Calculated properties

magnesium monoxide [R3m] / hybrid DFT (HSE06) / theoretical band gap: 5.2 eV [measured: MgO (rocksalt, Fm-3m): band gap 7.5 eV (direct)]
TiSSe [R-3m] / optB88-vdW / theoretical band gap: 0.0 eV
HgBiOTe [C2] / hybrid DFT (HSE06) / theoretical band gap: 0.5 eV
GaAl4AsSb4 [R3m], biaxial ε_∥ = +1.5%, (0001) plane / optB86b-vdW (remark: doubtful: the gap is so narrow that the bands may be crossed or inverted) / theoretical band gap: 0.0 eV
CsAgHfF6 [P312], strained +6.75% in shear between [1-100] and [11-20] / vdW-DF-cx / theoretical band gap: 3.5 eV
wurtzite InAs [P63mc] / HISS / theoretical band gap: 0.8 eV [measured: InAs (wurtzite, P63mc): band gap 0.44 eV (nanostructure, 300 K, polarized photocurrent spectroscopy)]
CsRbCaCl4 [I4mm] / hybrid DFT (HSE06) / theoretical band gap: 6.3 eV
Au2MnZrSe4 [Fmm2] / DFT (r2SCAN) / theoretical band gap: 1.0 eV
SrPb5Te6 [C2/m], biaxial ε_∥ = +4.5%, (010) plane / DD-RSH-CAM / theoretical band gap: 1.4 eV
Sc2CF2 [P-3m1] / DFT (r2SCAN) / theoretical band gap: 1.3 eV
Sr2Si3Al [P-6m2], on the lattice of Sr2Ga3Al / r²SCAN-L / theoretical band gap: 0.0 eV
CuPt4 [Fmmm] / DFT (LDA) / theoretical band gap: 0.0 eV
HfSi3C4 [R3m] / r²SCANh / theoretical band gap: 2.0 eV
SrMgAg [P4/nmm], cell parameters taken from SrMgZn / DFT-PBEsol / theoretical band gap: 0.0 eV
ScZnRhO4 [Imma] / HSEsol / theoretical band gap: 2.6 eV
27R-SiC [R3m], -2% uniaxial strain along [0001] / DD-r²SCANH / theoretical band gap: 3.2 eV [measured: unstrained SiC (2H, P63mc): band gap 3.33 eV (indirect)]
TiIrAgCu [F-43m], cell parameters taken from TiIrPdCu / vdW-DF2 / theoretical band gap: 0.0 eV
MgAs2O6 [P-31m] / hybrid DFT (HSE06) / theoretical band gap: 5.2 eV
CaTl2I4 [C2/m], -1.2% uniaxial strain along [010] / HISS / theoretical band gap: 3.3 eV
Ta2Cu2Si2AsP [P4mm] / AM05 / theoretical band gap: 0.0 eV
aluminium arsenide, at a pressure of 6 GPa / GW (G₀W₀@PBE) / theoretical band gap: 1.9 eV [measured: AlAs (F-43m) at ambient pressure: band gap 2.23 eV]
Zr3RhSi3Ge2 [P-62m], cell parameters taken from Zr3RhGa3Ge2 / HSEsol+SOC / theoretical band gap: 0.0 eV
Li4CuNBr2 [Immm] / DFT (LDA) / theoretical band gap: 1.0 eV
SnC7Si4 [P1] / hybrid DFT (HSE06) (remark: doubtful) / theoretical band gap: 0.3 eV